Simulation summary

cubic GeSn7 (space group P-43m) by RPBE → density of states within about 0.4 eV of the Fermi level 0.104 states/eV per atom
orthorhombic GaAlP2(100) (space group Pmn21), t_film = 7.7 Å by GGA-PBE → ionization potential 5.6 eV
monoclinic Hf2WTiC4 (space group C2/m), neutral V_{W}, 32-atom host supercell, chemical potentials taken from the elemental phases by r²SCAN (remark: doubtful: it includes the strain energy of another functional's geometry) → defect formation energy 5.5 eV
hexagonal ThRh2(10-10) (space group P63/mmc), t_film = 4.0 Å by GGA-PBEsol → surface energy 1.7 J/m²
tetragonal Zr2Ga(100) (space group I4/mcm), t_film = 6.6 Å by GGA-PBEsol → work function 3.3 eV
η-AuSn4(001) (space group Ccce), t_film = 13.0 Å by GGA-PBE (remark: doubtful: it includes the strain energy of another functional's geometry) → surface energy 0.4 J/m²
marcasite FeS2 (space group Pnnm), (001) surface, 8.5 Å film by r²SCAN (remark: doubtful) → ionization potential 5.1 eV
tetragonal MgSb2O6 (space group P42/mnm), neutral V_{O} (site 1 of 2), 36-atom host supercell by r²SCAN → calculated widest gap near the Fermi level 1.414 eV, calculated gap between filled and empty levels 1.414 eV [measured: undoped MgSb2O6 (P42/mnm): optical gap = 4.3 eV (powder, optical)]